Simulation summary

Crystal	Symmetry	System	Method	Remark	Result	experiment
La2OS2	Ibam	-	DFT-r2SCAN	-	lattice constant a 6.511 Å; lattice constant b 11.69 Å; lattice constant c 5.937 Å; density 5.260 g/cm³; mean distance to the nearest neighbour 2.593 Å; mean distance from S to its 7 nearest neighbours 3.065 Å	-
Mg3Rh2Au	Cmmm	-	PET-OMat-S (machine-learned potential)	-	lowest optical phonon at the zone centre (negative if imaginary) 72.88 cm⁻¹	-
Li-Zr-Bi compound LiZrBi	P4/nmm	-	MACE-MPA-0 (machine-learned potential)	-	elastic constant C44 9.61 GPa; Poisson's ratio (Hill average) 0.279; longitudinal speed of sound in a polycrystal 2.717 km/s; transverse speed of sound in a polycrystal 1.505 km/s; elastic Debye temperature 171.9 K	-
ScCuAg2	P4mm	-	r2SCAN+SOC	-	formation energy -0.13 eV/atom	-
ordered Zr0.5Hf0.5S1.5Te0.5	P3m1	-0.5% biaxial strain in the (0001) plane	r2SCAN+rVV10	-	density of states within about 0.2 eV of the Fermi level 0.230 states/eV per atom; energy relative to the unstrained cell 0.653 meV/atom; mean in-plane stress, positive in tension -0.663 GPa	-
barium thallium arsenide BaTl2As2	R-3m	-	MACE-MPA-0 (machine-learned potential)	-	bulk modulus 28 GPa	-
ZnTe (zinc telluride)	P6422	+0.75% uniaxial strain along [0001]	PET-MAD-S 1.6 (machine-learned potential)	-	energy relative to the unstrained cell 0.326 meV/atom; uniaxial stress, positive in tension 0.538 GPa	-
CrC (chromium monocarbide)	Cmcm	-	PET-OMat-S (machine-learned potential)	-	formation energy 0.27 eV/atom	-
titanium tin selenide TiSn3Se8	P2/m	-	rev-vdW-DF2	-	volume 25.7 Å³/atom	-
TlCu3S2	C2/m	-	DFT-HSE06	-	formation energy -0.33 eV/atom	formation enthalpy -159 kJ/mol (298 K, EMF)
yttrium copper boride Y2Cu6B	Fm-3m	-	optB86b-vdW	doubtful: it includes the strain energy of another functional's geometry	formation energy 0.00 eV/atom	-
Ta4ZrNbW2Co4	Amm2	+0.75% biaxial strain in the (001) plane	DFT-r2SCAN	without LO-TO splitting	highest zone-center phonon 323 cm-1	-
Pd4PtAg4	I4/mmm	+2% uniaxial strain along [001]	EAM (force field)	-	energy relative to the unstrained cell 1.336 meV/atom; uniaxial stress, positive in tension 1.405 GPa	-
SrPbF6	R-3	-	DD-PBE0	-	theoretical band gap 7.27 eV	-
Nb-Au compound NbAu	Cmme	-	DFT (LDA)	without LO-TO splitting	highest zone-center phonon 244 cm-1	-
Ca-Zn compound CaZn	Pm-3m	-	PET-OMat-S (machine-learned potential)	-	volume 25.1 Å³/atom	-
ZrCu2Ga	P4/mmm	-	DFT-PBEsol	-	elastic constant C13 113.9 GPa; elastic constant C33 150.8 GPa; elastic constant C44 60.02 GPa; Drude plasma energy (mean over directions) 5.006 eV; Drude plasma energy (in the basal plane) 4.052 eV; Drude plasma energy (along c) 6.508 eV	-
Sc2MgO4	R3m	-	PBEsol0	-	theoretical band gap 5.27 eV	-
AlGe2Sb	I-42d	+1.6% biaxial strain in the (001) plane, other dimensions held	DFT-r2SCAN	-	lowest optical phonon at the zone centre (negative if imaginary) 70.58 cm⁻¹	-
Cu2CdSnS2Se2	C2	-	DFT-HSE06	-	formation energy -0.51 eV/atom	-
15R-carborundum	R3m	+0.8% biaxial strain in the (11-20) plane	Tersoff (force field)	-	energy relative to the unstrained cell 2.283 meV/atom; mean in-plane stress, positive in tension 4.469 GPa	-
Pb-Sn compound Pb7Sn3	C2/m	on the lattice of In7Sn3	DFT-HSE06	-	theoretical band gap 0.00 eV	-
CaTlSbBr2F4	C2	-	DFT-r2SCAN	without LO-TO splitting	highest zone-center phonon 393 cm-1	-
ordered PbS0.4Se0.6	I4/mmm	-	DFT-HSE06	-	theoretical band gap 0.78 eV	-